Ti4Co7Ge3Si3 in R3m, neutral Ge_{Co} (6-fold site), 34-site supercell, all Δμ = 0 relative to the elemental phases
functional: PBEsol
E_form: 4.3 eV

Ba2Au3CuAs4 in C222, Ag_{Au} (5-fold site), on 1 of 9 sublattice sites
functional: vdW-DF-cx
remark: doubtful: it includes the strain energy of another functional's geometry
substitution energy: 0.2 eV

Ge6SnSe8 in R-3, sheet, 1 layer
functional: SOGGA
valence band maximum below the vacuum level: 5.4 eV

CaCo2Si2 in I4/mmm
functional: HSE06
density of states N(E) averaged over approximately E_F ± 0.2 eV: 0.237 states/eV per atom

Zr3Ru2NiGa3 in P-62m
functional: PBEsol
remark: without LO-TO splitting
highest phonon wavenumber at q = 0 (without LO–TO splitting): 238 cm^-1

V3Cr2Al2 in R-3m
functional: GAM
remark: doubtful
density of states N(E) averaged over approximately E_F ± 0.4 eV: 0.814 states/eV per atom
DOS spin polarization near E_F: 9.60 %
largest local spin magnetic moment μ_spin: 1.910 μ_B

gallium sesquioxide (Ga2O3) in Pbcn
functional: HSE06
V/N: 9 Å3/atom
lab value: Ga2O3 (C2/m): volume 10.44 Å³/atom (273 K, diffraction)

BaPtIrGe2 in I-4m2, neutral V_{Ba}, 25-site supercell, all Δμ = 0 relative to the elemental phases
functional: MS1
remark: doubtful: it includes the strain energy of another functional's geometry
E_form: 2.5 eV